Calculated properties

AuBrCa₂O₂ (No. 166); r²SCAN; static relative permittivity 8.7
monoclinic Ge₂In₂O₇, applied [100]–[010] shear of +2.4%; WC; calculated smallest direct gap 2.065 eV; vs lab value: unstrained Ge2In2O7 (C2/m): band gap = 4.43 eV
InPS₃Se (No. 1), uniaxially strained by +3% along [001], zero transverse strain; GGA-PBEsol; strain energy 2.561 meV atom⁻¹; uniaxial stress (+ tensile, − compressive) 1.051 GPa
BaNiO₃ (No. 186), uniaxial strain ∥ [11̄00]: +2.4%; GGA-PBEsol; strain energy 3.029 meV atom⁻¹; uniaxial stress (+ tensile, − compressive) 3.053 GPa
In₅N₄ (No. 166), cell parameters taken from Sc₅N₄; vdW-DF3-opt1; calculated E_gap 0.00 eV
In₃Rh₂Sc₃ (No. 189); HSE; calculated E_gap 0.00 eV
Co₃Fe₂ (No. 139); GGA-PBEsol; magnetic moment 2.07 Bohr magnetons per atom
KO₂Rh (No. 164); r²SCAN; enthalpy of formation -1.21 eV atom⁻¹
BeCd₂Hg₂Se₅ (No. 119); PET-OMat-S (machine-learned potential); frequency of the lowest Γ-point optical mode (negative values denote imaginary frequencies) 16.89 1/cm
Y2Mn3RuSi4 (C222); GGA-PBEsol (remark: doubtful: it relaxed to a cell whose proportions differ from the given one's by over 8%); enthalpy of formation -0.72 eV atom⁻¹
CoSi₂WZr (No. 22); AM05; magnetic moment 0.25 Bohr magnetons per atom
H₂HfSe (No. 31), uniaxial strain ∥ [100]: +1%; GGA-PBEsol; frequency of the lowest Γ-point optical mode (negative values denote imaginary frequencies) 95.99 1/cm
BaCuIrNi (No. 160); DFT-LDA; enthalpy of formation -0.03 eV atom⁻¹
Mn₆SSe₂Te₃ (No. 6), cell parameters taken from Mg₆SSe₂Te₃; r²SCAN (remark: without LO-TO splitting); highest optical phonon frequency at Γ 263 1/cm
Cu₂MgO₄ (No. 141); r²SCAN (remark: without LO-TO splitting); highest optical phonon frequency at Γ 708 1/cm
Al₂As₄Ba₂Ca (No. 12); GGA-PBEsol; Debye temperature from elastic wave velocities 268.4 K
La₃P₂S (No. 71); r²SCAN; lattice parameter a 4.251 angstrom; unit-cell edge length b 6.005 angstrom; lattice parameter c 12.75 angstrom; theoretical density 5.211 g cm⁻³; average nearest-neighbour interatomic distance 2.988 angstrom
hexagonal-diamond Ge, uniaxial strain ∥ [11̄00]: -1%; optB88-vdW (remark: without LO-TO splitting); highest optical phonon frequency at Γ 276 1/cm; vs lab value: unstrained Ge (4-layer polytype, P63/mmc): highest zone-centre phonon = 299 cm⁻¹ (powder, Raman)
AgBGeO₄ (No. 82); HSE; mean atomic volume 12.0 Å^3/atom
GeLiNO (No. 59); DFT-LDA (remark: doubtful: it includes the strain energy of another functional's geometry); enthalpy of formation -1.34 eV atom⁻¹
θ-TaN (P-6m2); r²SCAN (remark: without LO-TO splitting); highest optical phonon frequency at Γ 548 1/cm
Cu₂LaNi (No. 166); mBEEF; mean atomic volume 18.0 Å^3/atom
As₂Ge (No. 205); MACE-MPA-0 (machine-learned potential); frequency of the lowest Γ-point optical mode (negative values denote imaginary frequencies) 60.00 1/cm
AsIn₄PSb₂ (No. 25), at 1.5 GPa; r²SCAN; frequency of the lowest Γ-point optical mode (negative values denote imaginary frequencies) 33.84 1/cm